Simulation summary

With DFT (r2SCAN), we obtain for S1 Se3 W2 (P3m1) (remark: doubtful: it includes the strain energy of another functional's geometry) a formation energy of -0.7 eV/atom. With PET-OMat-S (machine-learned potential), we obtain for Mo1 W2 (P-3m1) (remark: without LO-TO splitting) a highest zone-center phonon frequency of 225 cm-1. Calculations on cobalt monogermanide (Pm-3m) with PET-OMat-S (machine-learned potential) yield a longitudinal speed of sound in a polycrystal of 4.456 km/s, a transverse speed of sound in a polycrystal of 1.526 km/s and an elastic Debye temperature of 222.4 K. In the lab, CoGe (P213) shows a Debye temperature of 403 K (calorimetric, T^3 term of the low-temperature heat capacity). Calculations on a 2D sheet of Ge1 Pb3 S1 Se2 Te1 (uniaxial ε = -0.75% along the shortest lattice translation) with GLLB-SC (remark: doubtful) yield a hole mass (harmonic mean over directions) of 0.338 m_e. Calculations on Al1 B3 P4 (P-43m) with PET-OMAD-S (machine-learned potential) yield a volume of 14 Å³/atom. Calculations on K1 Sb1 Se2 (P2/c) (+4.5% [001] uniaxial strain, lateral dimensions fixed) with DFT (PBE) yield a calculated band gap of 1.2 eV. With DFT (PBEsol), we obtain for Al2 As1 P1 (R3m) a density of 3.070 g/cm³, a mean distance to the nearest neighbour of 2.392 Å, a lattice constant a of 3.939 Å, a lattice constant c of 19.30 Å and a mean distance from the As site to its 4 nearest neighbours of 2.437 Å. Calculations on H2 K1 O3 P1 S1 (Cm) with DFT (PBEsol) yield a lowest optical phonon at the zone centre (negative if imaginary) of 82.93 cm⁻¹, a mean electronic relative permittivity of 2.797 and a long-wavelength refractive index (mean over directions) of 1.672. Calculations on Al4 Co1 Mn1 Ni4 (P4mm) with DFT (PBE) yield a formation energy of -0.5 eV/atom. Calculations on Mo2 Nb1 (I4/mmm) with PW91 yield a density of states within about 0.2 eV of the Fermi level of 0.501 states/eV per atom and a mean Fermi velocity of 7.531 10⁵ m/s. Calculations on As2 Cd1 Mg1 O7 (C2) with PBE+D3 yield a volume of 13 Å³/atom. With DFT-LDA, we obtain for Se4 Ta1 W1 (P-3m1) (+1.6% [1-100] uniaxial strain, lateral dimensions fixed) a density of states within about 0.4 eV of the Fermi level of 0.339 states/eV per atom. With PET-OMat-S (machine-learned potential), we obtain for a 2D sheet of Sb2 Se1 Te2 a lowest optical phonon at the zone centre (negative if imaginary) of 41.68 cm⁻¹. With PET-MAD-S 1.6 (machine-learned potential), we obtain for As3 In4 Sb1 (P-43m) a volume of 30 Å³/atom. Calculations on Ge1 Si8 Sn3 (Cm) with DFT (PBEsol) yield a shortest distance from Sn to its first shell of neighbours of 2.543 Å and a longest distance from Sn to its first shell of neighbours of 2.616 Å. With SevenNet-0 (machine-learned potential), we obtain for L10 CoNi (at a pressure of 15 GPa) (remark: without LO-TO splitting) a highest zone-center phonon frequency of 332 cm-1. Calculations on Al2 Fe1 La1 O6 (Fm-3m) with AM05 (remark: not the ground state) yield a calculated band gap of 0.0 eV. With DFT (PBEsol), we obtain for Ge2 Si3 (Imm2) a volume of 21 Å³/atom. With DFT (PBEsol), we obtain for GeSnSbCl (Amm2) (remark: doubtful) a lattice constant c of 12.73 Å. With GW (G0W0@PBE), we obtain for O4 Si1 Sn1 (Cmmm) a calculated smallest direct gap of 3.688 eV. Calculations on In2 Sb2 Se3 Te3 (Imm2) with DFT (PBEsol) yield a volume of 27 Å³/atom. With DFT (PBE), we obtain for O7 S1 Si2 Sn2 (Cm) (remark: doubtful) a hole mass (harmonic mean over directions) of 1.049 m_e. Calculations on C2 Mo1 Zr1 (R-3m) (at a pressure of 9 GPa) with DFT (PBE) yield a lattice constant a of 3.156 Å, a lattice constant c of 15.51 Å, a density of 7.862 g/cm³ and a mean distance to the nearest neighbour of 2.213 Å. With PET-MAD-S 1.6+D3(BJ) (machine-learned potential), we obtain for Ca4CCl4 (I4/mmm) a volume of 21 Å³/atom. Calculations on Bi2 Na3 (C2/c) (uniaxial strain ∥ [100]: -1.2%) with DFT (PBEsol) yield a lattice constant a of 8.389 Å, a lattice constant b of 8.872 Å, a lattice constant c of 8.204 Å, a density of 5.444 g/cm³, a mean distance to the nearest neighbour of 3.177 Å and a shortest distance from Na to its first shell of neighbours of 3.242 Å. With DFT (PBEsol), we obtain for strontium digallide (P6/mmm) (-4.5% [1-100] uniaxial strain, lateral dimensions fixed) (remark: doubtful) an energy relative to the unstrained cell of 22.23 meV/atom. Calculations on aluminum tantalate (I-4m2) with RPBE (remark: doubtful: it includes the strain energy of another functional's geometry) yield a formation energy of -2.7 eV/atom. With DFT-LDA, we obtain for Co3 Ir1 (Cmmm) a density of states within about 0.2 eV of the Fermi level of 1.460 states/eV per atom, a mean Fermi velocity of 2.882 10⁵ m/s, a spin polarisation near the Fermi level of -30.91 % and a largest spin moment on one atom of 1.778 μB. With TPSS, we obtain for indium antimonide a volume of 36 Å³/atom. In experiments on it, the volume is 33.85 Å³/atom (diffraction). Calculations on Chevrel-phase Mo<sub>6</sub>InSe<sub>8</sub> (R-3) (+2% (0001) biaxial strain, out-of-plane dimension fixed) with GFN1-xTB (tight binding) yield a density of states within about 0.4 eV of the Fermi level of 0.796 states/eV per atom, an energy relative to the unstrained cell of 8.334 meV/atom and a mean in-plane stress, positive in tension of 2.755 GPa. With DFT (PBE), we obtain for tetragonal hafnium oxide (uniaxial strain ∥ [001]: +1%) an energy relative to the unstrained cell of 0.761 meV/atom and a uniaxial stress, positive in tension of 2.524 GPa. Calculations on boron nitride (P-6m2) (+4.5% (0001) biaxial strain, out-of-plane dimension fixed) with r2SCAN+rVV10 (remark: without LO-TO splitting) yield a highest zone-center phonon frequency of 1133 cm-1. When unstrained BN (hexagonal, AA' stacking, P63/mmc) is measured, the highest zone-centre phonon is 1366 cm⁻¹ (Raman spectroscopy).